Calculated properties

Ge2SiSn3 (Imm2), biaxially strained by -2% in the (001) plane by r2SCAN meta-GGA (remark: doubtful) -> mean density of states in a window of roughly ±0.2 eV centred on E_F 0.052 states/eV per atom
CHgOSn (R3m), [1-100], [0001] shear strain component = +3.6% by DFT (PBE) -> lowest zone-center optical phonon frequency (negative if imaginary) 25.79 cm-1
vacancy-ordered double perovskite Cl6Rb2Te by DFT-LDA -> average electron effective mass 0.44 m₀
CCrHfN (R3m) by SevenNet-l3i5 (machine-learned potential) (remark: not the ground state) -> volume per atom 10.5 Å³/atom
N2TaV (P4/mmm) by DFT (PBEsol) (remark: not the ground state; doubtful) -> mass density 11.18 g/cc, average nearest-neighbor distance ⟨d_NN⟩ 2.124 Å, a 3.015 Å, c lattice constant 4.248 Å, mean bond length between the V site and its 6 nearest neighbours 2.129 Å
CuPt-ordered AlAs2Ga by revPBE -> calculated smallest direct gap 1.088 eV
Al2BiO6V (R3) by DFT (PBEsol) (remark: doubtful: it includes the strain energy of another functional's geometry) -> formation enthalpy -2.35 eV/atom
Hg2SeTe (P-4m2), ε = -4.5% along [001], all other strain components zero by Stillinger-Weber (force field) -> lowest zone-center optical phonon frequency (negative if imaginary) 57.92 cm-1
FeMn2Ni4Pt (Pmm2) by DFT (PBEsol) -> a 3.574 Å, unit-cell parameter b 3.581 Å, c lattice constant 7.156 Å, mass density 10.80 g/cc, average nearest-neighbor distance ⟨d_NN⟩ 2.490 Å, minimum first-shell distance around Fe 2.471 Å
α-Si3N4 (P31c) by PBE0 -> calculated smallest direct gap 6.896 eV [experiment: optical gap 5.6 eV (powder, diffuse reflectance edge)]
CHf3P3Zr (Amm2) by DFT (PBE) -> calculated band gap 0.00 eV
N4Ta3W (Imm2), biaxially strained by +1% in the (010) plane by SevenNet-l3i5 (machine-learned potential) -> volume per atom 11.0 Å³/atom
Cd4SSeTe2 (Pm), under uniaxial strain of +1% in the [010] direction by DFT (PBE) -> energy difference ΔE with respect to the unstrained lattice 0.342 meV/atom, uniaxial stress (tension positive) 0.393 GPa
PbS2Zn (P3m1) by r2SCAN+rVV10 -> average electron effective mass 0.44 m₀
HfNb2Si4Ti (Pmmm) by r2SCAN meta-GGA -> mass density 6.861 g/cc, average nearest-neighbor distance ⟨d_NN⟩ 2.614 Å, a 3.627 Å, unit-cell parameter b 4.617 Å, c lattice constant 7.580 Å, mean bond length between the Nb site and its 6 nearest neighbours 2.724 Å
AlMoN (P4/nmm) by DFT (PBE) -> volume per atom 12.4 Å³/atom
VMnNiGa (P-43m) by DFT (PBE) -> formation enthalpy -0.29 eV/atom
HfRe2W2Zr (Imm2) by DFT (PBEsol) -> calculated band gap 0.00 eV
Al2NP (R3m), -0.5% uniaxial strain along [1-100] by PET-OMAD-S (machine-learned potential) (remark: without LO-TO splitting) -> top zone-centre optical mode 647 cm-1
CdGa2O4 spinel by DFT (PBE) -> bulk modulus K 154 GPa
NiAs-type MoN (P63/mmc), +1% uniaxial strain along [0001], other dimensions held by DFT (PBEsol) -> average nearest-neighbor distance ⟨d_NN⟩ 2.164 Å, minimum first-shell distance around N 2.164 Å, longest N–neighbour distance in the first coordination sphere 2.164 Å
As3BiGa2In2 (P3m1) by DFT (PBE) -> mean density of states in a window of roughly ±0.2 eV centred on E_F 0.117 states/eV per atom
PtTe (R-3m) by rev-vdW-DF2 -> volume per atom 23.2 Å³/atom [experiment: volume 22.65 Å³/atom (diffraction)]
Al2CNZr4 (P-3m1), under uniaxial strain of -1.5% in the [11-20] direction by DFT (PBEsol) -> mean transverse strain ε_trans 0.349 %
Al3AsPSb (Cm) by DFT (PBEsol) -> lowest zone-center optical phonon frequency (negative if imaginary) 73.52 cm-1
SSeSn2 (Pmn2_1) by rev-vdW-DF2 -> directionally averaged hole effective mass (harmonic mean) 0.245 m₀
Mg3Se2SnTe2 (Pmmm) by DFT (PBE) -> mean density of states in a window of roughly ±0.2 eV centred on E_F 0.066 states/eV per atom
O6Sn2TiZr (P4/mmm) by mBJ -> calculated smallest direct gap 1.604 eV
wurtzite SeZn (P6_3mc) by r2SCAN meta-GGA -> calculated smallest direct gap 1.750 eV [experiment: band gap 2.8 eV (wurtzite)]
Mo2Pd3 (Cmcm) by r2SCAN meta-GGA -> mass density 11.32 g/cc, average nearest-neighbor distance ⟨d_NN⟩ 2.733 Å, a 13.79 Å, unit-cell parameter b 4.899 Å, c lattice constant 4.439 Å, mean bond length between the Mo site and its 12 nearest neighbours 2.767 Å
NZr3 (R-3c), under biaxial strain of -2.25% in the (0001) plane, other dimensions fixed by DFT (PBEsol) (remark: without LO-TO splitting) -> top zone-centre optical mode 546 cm-1
LaO6Pb2Ta (R-3) by DFT (PBE) (remark: doubtful) -> directionally averaged hole effective mass (harmonic mean) 0.781 m₀